Computed values

AlGe3C3N (Pm, #6) was studied in mBJ, where its orientationally averaged effective hole mass (harmonic average) equals 0.509 m0. Within DFT-PBEsol, CdAl2GeSbAs3 (Cm) is found to have an orientationally averaged effective hole mass (harmonic average) of 0.123 m0, an isotropic shear modulus μ (Hill approximation) of 31.33 GPa, a Young's modulus (Voigt–Reuss–Hill average) of 80.40 GPa, a highest Γ-point phonon frequency of the simulation cell of 340.1 1/cm, a Poisson's ratio (Hill) of 0.283 and a longitudinal wave velocity of the polycrystalline aggregate of 4.638 km s⁻¹. Cu2WV (Cmmm, #65) was studied in rMS-RPBEl, where its E_f equals 0.23 eV/atom. Within HSEsol, MnMgTeO6 (P312, #149) (remark: not the ground state) is found to have a total magnetic moment per atom of 0.33 μB/atom. Ga4N3As (P3m1) (-3% uniaxial strain along [1-100]) was studied in DFT-r2SCAN, where its density of states N(E) averaged over approximately EF ± 0.2 eV equals 0.102 states/eV per atom, its strain energy equals 7.166 meV atom⁻¹ and its uniaxial stress σ (positive in tension) equals -5.667 GPa. Within DFT-HSE06, Hg3S2Te (Imm2, #44) is found to have a calculated energy gap of 0.00 eV. CuScMgTe3 (P21/m, #11) was studied in DFT-r2SCAN, where its average distance from the Mg site to its 10 nearest neighbors equals 3.235 Å. ZnRh5 (P4/mmm, #123) was studied in SOGGA, where its density of states N(E) averaged over approximately EF ± 0.4 eV equals 1.189 states/eV per atom. Within DFT-PBEsol, CuCsFr3Br3 (Amm2, #38) is found to have an average electronic part of the relative permittivity of 3.206 and a directionally averaged long-wavelength refractive index of 1.791. SnCuZr6 (Pm-3, #200) was studied in DFT-HSE06, where its calculated energy gap equals 0.00 eV. Within DFT-PBEsol, Sr2SeTe (R-3m, #166) is found to have a ρ of 4.815 g cm⁻³, a mean nearest-neighbour distance of 3.173 Å, a unit cell dimension a of 4.525 Å, a lattice parameter c of 22.27 Å and an average distance from the Sr site to its 6 nearest neighbors of 3.206 Å. Within DFT-r2SCAN, MnCrCaP2 (I-4m2, #119) (+1.5% biaxial strain in the (100) plane) is found to have a density of states N(E) averaged over approximately EF ± 0.2 eV of 0.501 states/eV per atom, a degree of spin polarisation around EF of -26.67 % and a highest spin moment of any atom of 2.677 Bohr magnetons. Within r2SCAN+SOC, Al2InSc3N6 (P3m1, #156) is found to have an orientationally averaged effective hole mass (harmonic average) of 0.557 m0. Within rigid-ion Morse (force field), Mg5ZnO6 (P4/mmm) (+1% biaxial strain in the (001) plane) is found to have an atomic volume of 9.6 Å³/atom. Within GFN1-xTB (tight binding), SnSi2 (Imma) (-2.25% biaxial strain in the (001) plane) is found to have a strain energy of 7.062 meV atom⁻¹ and a mean in-plane stress (negative in compression) of -1.958 GPa. zinc blende manganese mononitride was studied in DFT-PBEsol, where its B0 equals 297 GPa. Experiment gives MnN (I4/mmm) a bulk modulus of 173 GPa (powder, X-ray diffraction in a diamond anvil cell). Within HSE12s+SOC, Au3Sr2Si (Pmm2, #25) is found to have a density of states N(E) averaged over approximately EF ± 0.4 eV of 0.392 states/eV per atom. Within vdW-DF-cx, VAgBaNaSe4 (I-4, #82) is found to have a density of states N(E) averaged over approximately EF ± 0.2 eV of 0.458 states/eV per atom, a degree of spin polarisation around EF of 99.96 % and a highest spin moment of any atom of 1.069 Bohr magnetons. Within DFT (LDA), SnCuPdAu (I-4m2, #119) is found to have an E_f of -0.21 eV/atom. elpasolite-type AlNaCs2F6 (-2% biaxial strain in the (001) plane) was studied in DFT-PBEsol, where its strain energy equals 1.936 meV atom⁻¹ and its mean in-plane stress (negative in compression) equals -1.011 GPa. cobalt digermanide (CoGe2) (Fm-3m, #225) was studied in DFT-r2SCAN, where its resistivity ρ at 300 K equals 18.8 μΩ-cm. Experimentally, CoGe2 (phase not stated) has a resistivity of 35 μΩ cm. Al3NP2 (P3m1, #156) (-2% biaxial strain in the (0001) plane) was studied in DFT-HSE06, where its unit cell dimension a equals 3.533 Å, its lattice parameter c equals 9.044 Å, its ρ equals 2.665 g cm⁻³, its mean nearest-neighbour distance equals 2.111 Å, its shortest center-to-vertex distance in the Al coordination polyhedron equals 1.889 Å and its distance from Al to its farthest first-shell neighbor equals 2.341 Å. B3PSb2 (P3m1, #156) was studied in DFT (LDA), where its E_f equals 0.26 eV/atom. Within DFT (LDA), B2PSb (I-42d) is found to have an atomic volume of 14.0 Å³/atom.